Simulation summary

V2TaSn (Cmcm, #63) (-2.25% biaxial strain in the (001) plane, other dimensions held) was studied in revTPSS, where its D(E) averaged from about 0.2 eV below to about 0.2 eV above EF equals 0.839 states/eV per atom. ZrNiCuAl (P-3m1, #164) was studied in r²SCAN-L, where its D(E) averaged from about 0.2 eV below to about 0.2 eV above EF equals 0.521 states/eV per atom and its total-energy difference E − E_F-43m equals -5.14 meV per atom. Mn3Si (trimanganese silicide) (P6_3/mmc, #194) was studied in DFT (PBEsol) (remark: not the ground state), where its D(E) averaged from about 0.2 eV below to about 0.2 eV above EF equals 1.391 states/eV per atom, its spin polarization around the Fermi energy equals 44.41 %, its polycrystalline shear modulus in the Voigt-Reuss-Hill approximation equals 63.53 GPa, its polycrystalline Young's modulus (Hill) equals 172.1 GPa, its single-crystal elastic constant C11 equals 272.5 GPa and its single-crystal elastic constant C12 equals 172.0 GPa. 3R-TaSe2 (R3m) was studied in rev-vdW-DF2, where its D(E) averaged from about 0.2 eV below to about 0.2 eV above EF equals 0.817 states/eV per atom and its Fermi velocity averaged over the Fermi surface equals 2.585 10⁵ m/s. MgRh2NiC (P4/mmm, #123) was studied in DFT-LDA, where its D(E) averaged from about 0.2 eV below to about 0.2 eV above EF equals 0.280 states/eV per atom, its polycrystalline shear modulus in the Voigt-Reuss-Hill approximation equals 104.8 GPa, its polycrystalline Young's modulus (Hill) equals 272.5 GPa, its single-crystal elastic constant C11 equals 450.5 GPa, its single-crystal elastic constant C12 equals 135.3 GPa and its single-crystal elastic constant C13 equals 126.6 GPa. V2MoPd (P4/mmm, #123) was studied in DFT (PBEsol), where its D(E) averaged from about 0.2 eV below to about 0.2 eV above EF equals 1.133 states/eV per atom, its Fermi velocity averaged over the Fermi surface equals 2.867 10⁵ m/s, its polycrystalline shear modulus in the Voigt-Reuss-Hill approximation equals 72.80 GPa, its polycrystalline Young's modulus (Hill) equals 196.7 GPa, its single-crystal elastic constant C11 equals 328.5 GPa and its single-crystal elastic constant C12 equals 182.1 GPa. Y2PtAu (Amm2, #38) (on the lattice of Y2PtCu) was studied in LDA (VWN), where its D(E) averaged from about 0.2 eV below to about 0.2 eV above EF equals 0.601 states/eV per atom and its Fermi velocity averaged over the Fermi surface equals 4.557 10⁵ m/s. Within HSE06 hybrid DFT, SrPdRuGe2 (I-4m2, #119) is found to have a D(E) averaged from about 0.2 eV below to about 0.2 eV above EF of 0.237 states/eV per atom, a polycrystalline shear modulus in the Voigt-Reuss-Hill approximation of 61.27 GPa, a polycrystalline Young's modulus (Hill) of 149.6 GPa, a single-crystal elastic constant C11 of 194.0 GPa, a single-crystal elastic constant C12 of 70.14 GPa and a single-crystal elastic constant C13 of 54.73 GPa. Co3Si (Pm-3m, #221) (+1.5% biaxial strain in the (111) plane, other dimensions held) was studied in HSE06 hybrid DFT, where its D(E) averaged from about 0.2 eV below to about 0.2 eV above EF equals 0.276 states/eV per atom, its spin polarization around the Fermi energy equals -4.59 %, its largest on-site spin moment equals 1.777 Bohr magnetons, its elastic strain energy equals 6.818 meV per atom and its average in-plane stress (σxx + σyy)/2 (tensile > 0) equals 5.996 GPa. Within HSE06 hybrid DFT, Lu2SiSe (P4/mmm, #123) is found to have a D(E) averaged from about 0.2 eV below to about 0.2 eV above EF of 0.146 states/eV per atom. Within HSE06 hybrid DFT, WSi2C3 (P3m1) is found to have a D(E) averaged from about 0.2 eV below to about 0.2 eV above EF of 0.201 states/eV per atom. Ta2Si (ditantalum silicide) (I4/mcm, #140) (+3% biaxial strain in the (001) plane) was studied in PBEsol+SOC, where its D(E) averaged from about 0.2 eV below to about 0.2 eV above EF equals 0.452 states/eV per atom. Within BLYP, epsilon-Ti2N (P42/mnm) is found to have a D(E) averaged from about 0.2 eV below to about 0.2 eV above EF of 0.504 states/eV per atom. CoAl7 (P2/m) (on the lattice of AgAl7) was studied in HSE06 hybrid DFT, where its D(E) averaged from about 0.2 eV below to about 0.2 eV above EF equals 0.383 states/eV per atom. Within r²SCAN+SOC, ScPdZnSn (F-43m, #216) is found to have a D(E) averaged from about 0.2 eV below to about 0.2 eV above EF of 0.410 states/eV per atom and a Fermi velocity averaged over the Fermi surface of 6.718 10⁵ m/s. Y3IrZn2 (P4/mmm) was studied in r²SCAN+D3(BJ)-ATM, where its D(E) averaged from about 0.2 eV below to about 0.2 eV above EF equals 0.610 states/eV per atom. Within DFT (PBEsol), CaRhGa (P4/nmm, #129) is found to have a D(E) averaged from about 0.2 eV below to about 0.2 eV above EF of 0.323 states/eV per atom, a polycrystalline shear modulus in the Voigt-Reuss-Hill approximation of 33.99 GPa, a polycrystalline Young's modulus (Hill) of 85.10 GPa, a single-crystal elastic constant C11 of 116.0 GPa, a single-crystal elastic constant C12 of 43.77 GPa and a single-crystal elastic constant C13 of 33.40 GPa. Within r2SCAN meta-GGA, Co2AlGe2 (P-3m1, #164) (+2% biaxial strain in the (0001) plane, other dimensions held) is found to have a D(E) averaged from about 0.2 eV below to about 0.2 eV above EF of 0.375 states/eV per atom, an elastic strain energy of 9.827 meV per atom and an average in-plane stress (σxx + σyy)/2 (tensile > 0) of 5.766 GPa. GeSbTe3 (R3m, #160) was studied in rVV10, where its D(E) averaged from about 0.2 eV below to about 0.2 eV above EF equals 0.631 states/eV per atom. Ta2CoIr3 (R-3m, #166) was studied in MS-PBEl, where its D(E) averaged from about 0.2 eV below to about 0.2 eV above EF equals 1.219 states/eV per atom. Within HSE06 hybrid DFT, NiPt (R-3m, #166) is found to have a D(E) averaged from about 0.2 eV below to about 0.2 eV above EF of 0.290 states/eV per atom, a spin polarization around the Fermi energy of 1.49 % and a largest on-site spin moment of 1.177 Bohr magnetons. Experimentally, Ni0.5Pt0.5 (alloy, Fm-3m) has an ordered moment of 0.28 μB (for Ni, magnetic diffuse neutron scattering). Within r2SCAN meta-GGA, NiSnP (F-43m, #216) is found to have a D(E) averaged from about 0.2 eV below to about 0.2 eV above EF of 0.589 states/eV per atom and a Fermi velocity averaged over the Fermi surface of 5.414 10⁵ m/s. TaPt (P4/nmm, #129) was studied in HSE06 hybrid DFT, where its D(E) averaged from about 0.2 eV below to about 0.2 eV above EF equals 0.309 states/eV per atom and its Fermi velocity averaged over the Fermi surface equals 7.790 10⁵ m/s. HfTa3CN3 (P3m1, #156) was studied in r²SCAN-L, where its D(E) averaged from about 0.2 eV below to about 0.2 eV above EF equals 0.373 states/eV per atom.